Calculated properties

We ran MACE-MPA-0 (machine-learned potential) on CaBO3 (P1) and found that its bulk elastic modulus is 59 GPa. Measurements on unstrained Ni3Fe (Pm-3m) find a saturation moment per atom of 1.183 μB (magnetic induction). We ran r2SCAN on L12 Ni3Fe (ε = -3% along [110], all other strain components zero) and found that its magnetic moment per atom is 1.31 μB/atom. When AgSn2Sb (R3m, #160) is calculated with BEEF-vdW (remark: doubtful: it includes the strain energy of another functional's geometry), the formation energy is 0.13 eV/atom. We ran PET-MAD-S 1.6 (machine-learned potential) on Fr2KYBr6 (Fm-3m, #225) and found that its formation energy is -2.21 eV/atom. When ZrNb2Se4Te2 (P3m1, #156) is calculated with TM (remark: doubtful: it includes the strain energy of another functional's geometry), the formation energy is -0.88 eV/atom. We ran MACE-MPA-0 (machine-learned potential) on Cs2KCoH6 (Fm-3m, #225) and found that its lowest Γ-point phonon frequency excluding acoustic modes (imaginary reported as negative) is 71.02 cm-1. When Ta2SiC (P63/mmc, #194) is calculated with r2SCAN, the DOS within ~0.2 eV of EF is 0.310 states/eV per atom, the Hill shear modulus is 122.0 GPa, the Young's modulus (Voigt–Reuss–Hill average) is 312.2 GPa, the C11 is 326.6 GPa, the C12 is 155.2 GPa and the C13 is 199.9 GPa. When SrNiP (P-6m2, #187) is calculated with rMS-RPBEl, the volume is 20.3 Å3/atom.